| compound | space group | system | method | remark | result | experimental value |
|---|---|---|---|---|---|---|
| Pb3S2Se | C2/m | (100) surface, 12.9 Å film | PET-MAD-S 1.6 (machine-learned potential) | - | surface energy γ 0.30 J m⁻² | - |
| monoclinic LiGeTaO₅ | C2/c, monoclinic | neutral vacancy on the Ta sublattice, 32-atom supercell | LAK | - | total magnetic moment per cell 5 Bohr magnetons; highest spin moment of any atom 0.808 Bohr magnetons | - |
| monoclinic HfSnO₄ | P2₁/c, monoclinic | (001) facet, thickness t = 8.0 Å | LDA | - | electron affinity χ 4.68 eV | - |
| monoclinic PbGeSi | C2, monoclinic | - | PBEsol | - | average volume per atom 26.5 A^3/atom | - |
| trigonal MoVSSe₃ | P3m1, trigonal | neutral antisite vanadium on the Mo sublattice, 24-atom supercell, elemental reference states | LDA | doubtful: it includes the strain energy of another functional's geometry | energy of formation 0.09 eV | - |
| monoclinic WMoS₃Se | Cm, monoclinic | - | r2SCAN+D3(BJ) | - | lattice constant a 25.73 Å; b lattice parameter 3.202 Å; unit-cell parameter c 5.542 Å; density 6.776 g/cm^3; mean nearest-neighbour distance 2.420 Å; lattice parameter β (conventional cell) 102.3 ° | - |
| tetragonal CdCl₂ | P4̄m2, tetragonal | free-standing 2D crystal, 2-layer | PBE+D3 | doubtful: the cell may not be fully relaxed | calculated minimum direct energy gap 3.393 eV | bulk CdCl2 (R-3m): band gap = 6.4 eV (single crystal, near-normal-incidence reflectance) |
| GeC | - | sheet | HSE06+D3(BJ) | - | electron affinity χ 2.47 eV | - |
| antifluorite K2O | Fm-3m | - | r2SCAN+D3(BJ)-ATM | - | E_form -1.22 eV atom⁻¹ | formation enthalpy = -363.2 kJ/mol, or -1.255 eV/atom (cubic, 298.15 K) |
| monoclinic Ta₂Mo₂AsP₃ | Cm, monoclinic | neutral vacancy on the Ta sublattice (site 1 of 2), 24-atom supercell, elemental reference states | PET-OMAD-S (machine-learned potential) | - | energy of formation 2.31 eV | - |
| HfZrSe4 | P21/m | (010) surface, 7.9 Å film | PBE | - | surface energy γ 0.62 J m⁻² | - |
| orthorhombic PbBr₂ | Cmce, orthorhombic | free-standing 2D crystal, 4-layer | rev-vdW-DF2 | - | VBM depth below vacuum 6.99 eV | - |
| Hf3ZrN4 | Imm2 | (100) surface, 7.9 Å film | MACE-MPA-0 (machine-learned potential) | - | surface energy γ 2.12 J m⁻² | - |
| InGaSe2 | R3m | - | PBE+D3(BJ) | - | average volume per atom 26.7 A^3/atom | - |
| AgCuAl2O4 | P-6m2 | - | vdW-DF-cx | - | CBM effective mass 0.64 m₀ | - |
| B20 NiSi | P213 | (001) surface, 8.9 Å film | LDA | - | density of states within about 0.2 eV of the Fermi energy 0.333 states/eV per atom | - |
| triclinic Ca₄Hf₃SnO₁₂ | P1̄, triclinic | - | LDA | - | density 6.887 g/cm^3; mean nearest-neighbour distance 2.102 Å; lattice constant a 5.468 Å; b lattice parameter 5.658 Å; unit-cell parameter c 7.844 Å; average distance between Sn and its 6 nearest neighbours 2.057 Å | - |
| geikielite (MgTiO₃) | - | Cu replacing Mg, 1/8 substitution | RPBE | - | total magnetic moment per cell 1 Bohr magnetons; highest spin moment of any atom 0.592 Bohr magnetons | - |
| monoclinic CdYO₂Br | P2₁/m, monoclinic | - | r2SCAN | doubtful | direction-averaged hole mass mh (harmonic mean) 3.175 m₀ | - |
| K2PtF6 | P-3m1 | Rb substituting for K, 1 in 12 | PBE | - | lattice constant a 5.917 Å; unit-cell parameter c 4.773 Å; doped-site bond distance d_avg, averaged over the 12 nearest neighbours 3.007 Å; relative change in volume per atom 1.065 % | - |
| gamma-GaSe | R3m, rhombohedral | free-standing 2D crystal, 1 layer thick | LDA | - | calculated E_gap 1.89 eV | GaSe (R3m): band gap = 3.5 eV (film, doped, 1 layer, 77 K, Scanning tunnelling spectroscopy) |
| CuPt-ordered GaAs₀.₅Sb₀.₅ | R3m, rhombohedral | (112̄0) facet, thickness t = 4.2 Å | PBE | - | surface energy γ 0.36 J m⁻² | - |
| tetragonal TiCoGa₅ | P4/mmm, tetragonal | neutral antisite Co on the Ga sublattice (12-fold site), 28-atom supercell | PBE | - | average displacement of first-nearest-neighbor atoms away from the defect site -0.072 Å; max. displacement of host atoms 0.178 Å | - |
| monoclinic CSi₃ | Pm, monoclinic | In replacing Si (site 9 of 9), 1/18 substitution | GFN1-xTB (tight binding) | - | density of states within about 0.4 eV of the Fermi energy 0.117 states/eV per atom | - |
| Al₅GaSe₆ | - | free-standing 2D crystal | PBE | doubtful | VBM depth below vacuum 5.73 eV | - |
| AgCuIn2S4 | I-4 | (100) surface, 5.6 Å film | PBEsol | - | surface energy γ 0.78 J m⁻² | - |
| hexagonal ZrSiC₂ | P6₃mc, hexagonal | - | PET-MAD-S 1.6 (machine-learned potential) | without LO-TO splitting | highest Γ-point phonon frequency 828 cm-1 | - |
| hexagonal Mg₅In | P6̄2m, hexagonal | - | LAK | - | density of states within about 0.4 eV of the Fermi energy 0.360 states/eV per atom | - |
| 2H-WSSe | P63mc | - | r2SCAN+D3(BJ) | - | direction-averaged hole mass mh (harmonic mean) 0.715 m₀ | - |
| tetragonal Ag₄BrClI₂ | I4mm, tetragonal | free-standing 2D crystal, 2-layer | PBE0@PBE | doubtful | electron affinity χ 4.37 eV | - |
| wurtzite BeTe | - | Bi replacing Te, 1/18 substitution | r2SCAN | - | substitution energy 2.54 eV | - |
| α-cristobalite SiO₂ | - | (001) facet, thickness t = 7.0 Å | PET-OMat-S (machine-learned potential) | - | surface energy γ 1.91 J m⁻² | SiO2 (amorphous, fused silica): mean surface energy = 0.3 J/m² (approximate, solid-vapour) |